{"compound": "Ba2ZrTiO6", "space_group": "Amm2, no. 38", "system": "-2% biaxial strain parallel to (100)", "method": "PET-MAD-S 1.6+D3(BJ) (machine-learned potential)", "atomic volume [Å³/atom]": 13.5}
{"compound": "NbN", "space_group": "P63mc, no. 186", "experimental value": "NbN (Fm-3m): volume 10.47 Å³/atom (diffraction)", "method": "PBE", "atomic volume [Å³/atom]": 13.2}